DFT results

DFT (r2SCAN) run on ZnO in the flat-layer P6_3/mmc-type hexagonal structure (planarity imposed), with Li on 25% and Ga on 25% of cation sites, relaxed lattice parameters and positions (zero stress), one Zn24Li12Ga12O48 SQS, no configurational averaging (remark: not checked against measurements) finished: unit-cell edge length a = 3.406 Å, c = 4.326 Å
DFT (PBEsol) run on perovskite-type KTaO3, film orientation: (111), biaxial strain: -2%, SG: R-3m, axes: pseudocubic, a ≤ b ≤ c (remark: not checked against measurements) finished: unit-cell edge length a = 3.957 Å, b = 3.957 Å, lattice constant c = 3.957 Å, formula-unit volume = 61.90 Å³, average cation–anion–cation bond angle between linked octahedra = 180.0 °, largest deviation of α, β or γ from 90° = 1.4 °
DFT (PBEsol) run on Al-doped rutile TiO2 with 2 Al replacing Ti and 1 O vacancy per 8 formula units, lowest arrangement found, (110) film strained 50% of the way to the lattice of SnO2, space group P1, the ideal rutile cell's axes a ≤ b (remark: not checked against measurements; the film keeps a shear from its dopants' order; its symmetry isn't settled) finished: unit-cell edge length a = 4.545 Å, b = 4.547 Å, lattice constant c = 3.080 Å
DFT (r2SCAN) run on rock-salt AlN co-doped with 8.33 at.% Mg and 8.33 at.% Ge (cation basis), relaxed lattice parameters and positions (zero stress), one Al40Mg4Ge4N48 SQS, no configurational averaging (remark: not checked against measurements) finished: unit-cell edge length a = 4.071 Å
r²SCAN+rVV10 run on rock-salt GaN co-doped with 12.5 at.% Mg and 4.17 at.% Mo (cation basis), relaxed lattice parameters and positions (zero stress), one Ga40Mg6Mo2N48 SQS, no configurational averaging (remark: not checked against measurements) finished: unit-cell edge length a = 4.240 Å
r²SCAN+rVV10 run on layered hexagonal (held flat) AlN with Sr on 25% of the cation sites and Ti on 25% of the cation sites, stress-free, one quasi-random Al24Sr12Ti12N48 cell (remark: not checked against measurements) finished: unit-cell edge length a = 3.568 Å, c = 4.559 Å
r²SCAN+rVV10 run on rock salt AlN with Mg on 25% of the cation sites and W on 8.33% of the cation sites, stress-free, one quasi-random Al32Mg12W4N48 cell (remark: not checked against measurements) finished: unit-cell edge length a = 4.138 Å
DFT (PBEsol) run on strontium and germanium co-doped zinc blende AlN, 16.7 at.% Sr and 16.7 at.% Ge on the cation sublattice, relaxed lattice parameters and positions (zero stress), one Al32Sr8Ge8N48 SQS, no configurational averaging (remark: not checked against measurements) finished: unit-cell edge length a = 4.569 Å
DFT (PBEsol) run on periodic (110) heterostructure of alternating BaTiO3 and CaTiO3 perovskite layers, 1 and 1 cation planes in turn, stress-free, space group Amm2, pseudocubic axes a ≤ b (remark: not checked against measurements; functionals give different forms of the perovskite cell) finished: unit-cell edge length a = 3.821 Å, b = 4.242 Å, lattice constant c = 3.829 Å, formula-unit volume = 62.07 Å³, average cation–anion–cation bond angle between linked octahedra = 162.1 °
DFT-LDA run on Ge-doped rocksalt ZnO with Ge on 4.17% of cation sites and charge-compensating cation vacancies on 4.17%, relaxed lattice parameters and positions (zero stress), one Zn44Ge2O48 SQS, no configurational averaging (remark: not checked against measurements) finished: unit-cell edge length a = 4.209 Å
DFT-LDA run on periodic (110) heterostructure of alternating SrZrO3 and BaZrO3 perovskite layers, 1/1 cation monolayers per period, no external stress, P42mc phase, a ≤ b in pseudocubic notation (remark: not checked against measurements) finished: unit-cell edge length a = 4.103 Å, b = 4.103 Å, lattice constant c = 4.106 Å, formula-unit volume = 69.11 Å³, average cation–anion–cation bond angle between linked octahedra = 160.5 °
r²SCAN+rVV10 run on sodium and yttrium co-doped zinc blende ZnO, 4.17 at.% Na and 4.17 at.% Y on the cation sublattice, relaxed lattice parameters and positions (zero stress), one Zn44Na2Y2O48 SQS, no configurational averaging (remark: not checked against measurements) finished: unit-cell edge length a = 4.581 Å
DFT (PBEsol) run on common salt (NaCl) in Fm-3m finished: lattice parameter along the a axis = 5.610 Å; vs measured: a = 5.64 Å (cubic)
DFT (r2SCAN) run on polar orthorhombic (Pca21) HfO2 with Tb on 18.8% of the cation sites and compensating vacancies on 4.69% of the O sites, stress-free, one quasi-random Hf26Tb6O61 cell (remark: not checked against measurements; the polar phase is strongly distorted) finished: unit-cell edge length a = 5.239 Å, lattice parameter b = 5.134 Å, c = 5.124 Å
DFT-LDA run on Ruddlesden-Popper Sr5Ti4O13 with 1 Zr for Ti in 2 formula units, stress-free, space group C2, the ideal Ruddlesden-Popper cell's axes a ≤ b (remark: not checked against measurements) finished: unit-cell edge length a = 3.865 Å, b = 3.865 Å, lattice constant c = 35.823 Å, formula-unit volume = 267.55 Å³, average cation–anion–cation bond angle between linked octahedra = 172.6 °
DFT (r2SCAN) run on polar o-HfO2 with 6.25% of the cations replaced by Ho and 1.56% of the O sites left vacant as compensation, relaxed lattice parameters and positions (zero stress), one Hf30Ho2O63 SQS, no configurational averaging (remark: not checked against measurements) finished: unit-cell edge length a = 5.262 Å, lattice parameter b = 5.045 Å, c = 5.088 Å
DFT (r2SCAN) run on layered hexagonal (held flat) AlN with C on 2.08% of the anion sites and O on 2.08% of the anion sites, no applied stress or strain, modeled with an Al48CN46O cell (remark: not checked against measurements) finished: unit-cell edge length a = 3.291 Å, c = 4.162 Å
r²SCAN+rVV10 run on zinc blende GaN doped with 4.17% Cr on the cation sites, relaxed lattice parameters and positions (zero stress), one Ga46Cr2N48 SQS, no configurational averaging (remark: not checked against measurements) finished: unit-cell edge length a = 4.493 Å
DFT-LDA run on AlN, layered hexagonal, buckling suppressed by constraint, Y dopant on 33.3% of cation sites, εxx = εyy = -1% referred to the wurtzite phase's (0001) plane, one SQS realization, Al32Y16N48 (remark: not checked against measurements) finished: unit-cell edge length a = 3.291 Å, c = 4.883 Å
DFT-LDA run on rutile TiO2/GeO2 (101) superlattice, 1/3 cation-layer period, stress-free, P21/c symmetry, axes of the parent rutile cell (remark: not checked against measurements) finished: unit-cell edge length a = 4.413 Å, b = 4.415 Å, lattice constant c = 2.898 Å, formula-unit volume = 28.23 Å³, largest deviation of α, β or γ from 90° = 0.2 °
DFT (r2SCAN) run on layered hexagonal (held flat) Zn0.67Mg0.33O with Al on 8.33% of the cation sites and compensating vacancies on 4.17% of the cation sites, stress-free, one quasi-random Zn26Mg16Al4O48 cell (remark: not checked against measurements) finished: unit-cell edge length a = 3.418 Å, c = 4.324 Å
r²SCAN+rVV10 run on AlN in the flat-layer P6_3/mmc-type hexagonal structure (planarity imposed), with Sr on 8.33% and Ti on 8.33% of cation sites, relaxed lattice parameters and positions (zero stress), one Al40Sr4Ti4N48 SQS, no configurational averaging (remark: not checked against measurements) finished: unit-cell edge length a = 3.380 Å, c = 4.302 Å
DFT-LDA run on Mg-doped rocksalt ZnS with 50% of the cation sites substituted, relaxed lattice parameters and positions (zero stress), one Zn24Mg24S48 SQS, no configurational averaging (remark: not checked against measurements) finished: unit-cell edge length a = 5.052 Å
RPBE run on niobium monophosphide (NbP) in I4_1md, NbAs-type finished: lattice parameter along the a axis = 3.361 Å, lattice constant c = 11.487 Å; vs measured: a = 3.335, c = 11.379 Å (non-centrosymmetric tetragonal, 300 K, powder XRD)
r²SCAN+rVV10 run on Al0.75Sc0.25N in the zinc blende structure with hafnium occupying 2.08% of the cation sites and carbon 2.08% of the anion sites, relaxed lattice parameters and positions (zero stress), one Al35Sc12HfCN47 SQS, no configurational averaging (remark: not checked against measurements) finished: unit-cell edge length a = 4.506 Å
hybrid DFT (HSE06) run on Sc-doped wurtzite Zn0.67Mg0.33O with Sc on 12.5% of cation sites and charge-compensating vacancies on 6.25% of cation sites, relaxed lattice parameters and positions (zero stress), one Zn23Mg16Sc6O48 SQS, no configurational averaging (remark: not checked against measurements) finished: unit-cell edge length a = 3.333 Å, c = 5.046 Å
DFT (PBEsol) run on layered hexagonal Al0.75Sc0.25N, held flat, with Zr substituted on 6.25% of cation sites and 2.08% of cation sites left vacant for charge compensation, εxx = εyy = -1% referred to the wurtzite phase's (0001) plane, one SQS realization, Al32Sc12Zr3N48 (remark: not checked against measurements) finished: unit-cell edge length a = 3.251 Å, c = 4.529 Å
DFT (r2SCAN) run on layered hexagonal Zn0.67Mg0.33O, held flat, with In substituted on 8.33% of cation sites and 4.17% of cation sites left vacant for charge compensation, relaxed lattice parameters and positions (zero stress), one Zn26Mg16In4O48 SQS, no configurational averaging (remark: not checked against measurements) finished: unit-cell edge length a = 3.482 Å, c = 4.365 Å
DFT (PBEsol) run on Mn-doped rocksalt ZnO with 33.3% of the cation sites substituted, relaxed lattice parameters and positions (zero stress), one Zn32Mn16O48 SQS, no configurational averaging (remark: not checked against measurements) finished: unit-cell edge length a = 4.317 Å
r²SCAN+rVV10 run on Sr5Ti4O13:Zr (Ruddlesden-Popper structure, 2 Zr in place of Ti per 2 f.u.), lowest arrangement found, stress-free, space group Cc, the ideal Ruddlesden-Popper cell's axes a ≤ b (remark: not checked against measurements) finished: unit-cell edge length a = 3.935 Å, b = 3.935 Å, lattice constant c = 36.392 Å, formula-unit volume = 281.80 Å³, average cation–anion–cation bond angle between linked octahedra = 171.1 °
r²SCAN+rVV10 run on Sc/Mo co-substituted rutile TiO2 (2 Sc and 1 Mo per 16 f.u., each replacing one Ti), most stable configuration found, relaxed to zero stress, Fmm2, undistorted rutile cell axes a ≤ b (remark: not checked against measurements; the rutile cell can't hold a distortion that may lower it; functionals give different space groups) finished: unit-cell edge length a = 4.617 Å, b = 4.617 Å, lattice constant c = 2.983 Å, formula-unit volume = 31.80 Å³, largest deviation of α, β or γ from 90° = 0.2 °
DFT (PBEsol) run on polar orthorhombic Hf0.5Zr0.5O2 (space group 29) with a cation-site Sn fraction of 6.25%, (111) film, biaxial strain ε = -2%, one quasi-random cation arrangement in a Hf15Zr15Sn2O64 cell (remark: not checked against measurements) finished: unit-cell edge length a = 5.200 Å, lattice parameter b = 4.996 Å, c = 5.025 Å